* Sc<sub>3</sub>InAl<sub>2</sub>N<sub>6</sub> (P4mm): PBE0 calculated smallest direct gap 2.250 eV
* In<sub>2</sub>Ga<sub>3</sub>AlN<sub>6</sub> (Cm): GFN1-xTB (tight binding) lowest optical phonon at the zone centre (negative if imaginary) 64.27 cm⁻¹
* Nd10CrGe2Si3 (Fmm2): DFT-PBE formation energy -0.46 eV per atom
* β-digallium triselenide, -2.25% biaxial strain in the (001) plane: DFT-PBEsol longest distance from Se to its first shell of neighbours 2.469 Å, strain normal to the (001) plane 0.733 %
* L12 Ni<sub>3</sub>Ge: DFT-r2SCAN (remark: without LO-TO splitting) highest zone-center phonon frequency 298 cm⁻¹
* zinc-blende gallium(III) phosphide, +2% uniaxial strain along [110]: DFT-r2SCAN hole mass (harmonic mean over directions) 0.230 m_e, energy relative to the unstrained cell 3.394 meV/atom, uniaxial stress, positive in tension 2.837 GPa [experiment: unstrained GaP (zincblende, F-43m): hole mass = 0.5 m_e (300 K)]
* CaH<sub>2</sub> (calcium hydride) (Fm-3m): PET-OMat-S+D3(BJ) (machine-learned potential) (remark: without LO-TO splitting) highest zone-center phonon frequency 987 cm⁻¹
* M'-YTaO4 (P2/c), +2% uniaxial strain along [001]: PET-OMAD-S (machine-learned potential) volume 12.2 Å³ per atom [experiment: unstrained YTaO4 (P2/c): volume = 12.21 Å³/atom (diffraction)]
* InGaSb<sub>2</sub> (P3m1): rSCAN (remark: doubtful: it includes the strain energy of another functional's geometry) formation energy -0.21 eV per atom
* Li<sub>2</sub>AgCl<sub>3</sub> (Immm), +1.6% biaxial strain in the (100) plane: DFT-PBEsol calculated band gap 2.51 eV
* AgAlO2 (R-3m): DFT-r2SCAN volume 10.4 Å³ per atom [experiment: AgAlO2 (P63/mmc): volume = 11.09 Å³/atom (diffraction)]
* InGa<sub>4</sub>P<sub>2</sub>Sb<sub>3</sub> (R3m): DFT-PBEsol lattice constant a 4.197 Å, lattice constant c 51.43 Å, density 5.212 g/cm³, mean distance to the nearest neighbour 2.490 Å